Compound	Space group	Case	experiment	Functional	Calculated band-gap energy [eV]
ordered Cd0.25Zn0.75O	Cm	ordered P1 structure with 46% unlike-atom pairs	Cd0.25Zn0.75O (alloy, P63mc): band gap = 2.46 eV (film, near-band-edge luminescence)	HSE06@PBE	2.01